Calculated properties

[r2SCAN meta-GGA] Ti4VC4N (I4/m, no. 87): formation energy per atom = -1.07 eV per atom
[r2SCAN meta-GGA] Ti2NbN4 (P-3m1, no. 164): K_0 = 288 GPa
[r2SCAN meta-GGA] Sc2SbS (Pnma, no. 62): shear modulus G = 52 GPa, tensile modulus = 130 GPa
[r2SCAN+rVV10] Hf15Ti4C16As4 (P-3m1, no. 164): formation energy per atom = -1.06 eV per atom
[r2SCAN+rVV10] Ta3Nb (Fm-3m, no. 225): shear modulus G = 58 GPa, tensile modulus = 159 GPa
[B3LYP] TlCu16B15S32 (P-4, no. 81): net magnetization = 0.00 μB per atom
[r2SCAN+rVV10] InSBr(11-20) surface (R3m, no. 160): surface energy per unit area = 0.35 J m⁻²
[r2SCAN+U] O3-NaFeO2: maximum local magnetic moment = 4.03 μB, net magnetization = 0.00 T, energetic preference for ferromagnetism over the lowest-lying alternative ordering = -1 meV per magnetic atom; vs lab value: saturation moment per atom = 1.25 μB (in a saturating field, pulsed-field magnetization to 25 T); NaFeO2 (β, Pna21): ordered moment = 4.2 μB (for Fe, 290 K)
[r2SCAN meta-GGA] Si8O17 (Imm2, no. 44): calculated band gap E_g = 1.99 eV
[r2SCAN meta-GGA] Li3Cd2Zn2NbS8 (P-4): net magnetization = 0.00 μB per atom
[r2SCAN meta-GGA] CdZn7Se8 (F-43m, no. 216): shear modulus G = 27 GPa, tensile modulus = 71 GPa
[r2SCAN+rVV10] LiCd2AlTe4 (I-42m, no. 121): density = 4.98 g/cc, energy relative to competing phases = 0 meV atom⁻¹, E_coh = 2.93 eV per atom
[r2SCAN meta-GGA] Cr5Se8 (C2/m, no. 12): density = 5.28 g/cc, energy relative to competing phases = 46 meV atom⁻¹, E_coh = 3.65 eV per atom, density of states at the Fermi level = 0.24 per eV per atom
[r2SCAN meta-GGA] CaYNi4Si4 (P4mm): V/N = 14.8 Å^3/atom
[DFT (PBEsol)] NaMg3Pt2Ga2 (P3m1, no. 156): density = 7.14 g/cc, energy relative to competing phases = 69 meV atom⁻¹, density of states at the Fermi level = 0.45 per eV per atom
[r2SCAN meta-GGA] D022 VPt3(0 0 1) surface (I4/mmm, no. 139): vacuum work function = 4.87 eV
[DFT (PBEsol)] CsPt3S4 (P6/mmm, no. 191): formation energy per atom = -0.52 eV per atom
[r2SCAN+rVV10, against HSE06's band edges] CuMg3AlTe5 (P1), Ni on Cu's site: E_C − E_D = 1.91 eV, acceptor energy level E_A measured from the top of the valence band = 2.06 eV, trap depth of the deepest defect level, relative to the nearest band edge = 0.76 eV, acceptor-related emission peak energy = 1.73 eV, classical carrier capture barrier ΔE_b = 4.04 eV
[r2SCAN meta-GGA] SrFeO4 (I4_1/amd, no. 141): shear modulus G = 18 GPa, tensile modulus = 49 GPa
[the study of a defect (r2SCAN+rVV10, against HSE06's band edges, with one trapped carrier's self-interaction removed)] KYCd2S4 (R3m, no. 160), phosphorus-on-sulfur substitution: E_f(defect) at E_F = (E_V + E_C)/2 for the most favorable chemical potentials = 0.84 eV
[r2SCAN+D4] Y2Cu2O2(OH)SeS (R3m, no. 160): shear modulus G = 36 GPa, tensile modulus = 94 GPa
[HSE06 hybrid DFT] Ag2S5 (C2, no. 5): calculated smallest direct gap = 2.17 eV, calculated band-gap energy (incl. SOC) = 1.51 eV
[r2SCAN meta-GGA] Sr(NO3)2 (Pa-3, no. 205): V/N = 13.0 Å^3/atom; vs lab value: volume = 13.09 Å³/atom (diffraction)
[r2SCAN meta-GGA] 2H-YCuO2(10-10) surface: surface energy per unit area = 0.87 J m⁻²
[r2SCAN+rVV10] Th2O3Te (P4/nmm, no. 129): shear modulus G = 51 GPa, tensile modulus = 123 GPa
[HSE06 with spin-orbit coupling] kesterite Ag2ZnGeS4 (I-4, no. 82): difference between the direct and fundamental band gaps (HSE06+SOC) = 0.00 eV, decrease in the HSE06 bandgap on including SOC = 0.01 eV
[r2SCAN meta-GGA] Li2CaO2 (Pnma, no. 62): V/N = 9.9 Å^3/atom
[r2SCAN+rVV10] BeZnAsI (P3m1, no. 156): formation energy per atom = -0.20 eV per atom
[r2SCAN meta-GGA] Os4HgSb12 (Im-3, no. 204): formation energy per atom = 0.03 eV per atom
[r2SCAN meta-GGA] YFe5Sn (P4/nmm) (remark: the magnetic order is undecided): maximum local magnetic moment = 2.92 μB, net magnetization = 0.00 T, absolute DOS spin polarization at E_F = 0.00 %, energetic preference for ferromagnetism over the lowest-lying alternative ordering = -1 meV per magnetic atom
[r2SCAN meta-GGA] AgNiCo4S8 (F-43m, no. 216): K_0 = 107 GPa
[r2SCAN meta-GGA] In7GaO12 (R-3, no. 148): density = 6.98 g/cc, energy relative to competing phases = 23 meV atom⁻¹, E_coh = 4.52 eV per atom